Computed values

NbS2H (space group R3m) by PET-MAD-S 1.6+D3(BJ) (machine-learned potential) → volume 15 Å³/atom
Ca4BiTeSBr (space group I-4m2) by rVV10 → volume 30 Å³/atom
moncheite (PtTe2), [11-20] axis strained uniaxially by -1% by r2SCAN-L → volume 27 Å³/atom; vs lab value: unstrained PtTe2 (P-3m1): volume = 24.43 Å³/atom (diffraction)
Zr4TiNb3Ge4 (space group I-42m) by MS-B86bl → volume 18 Å³/atom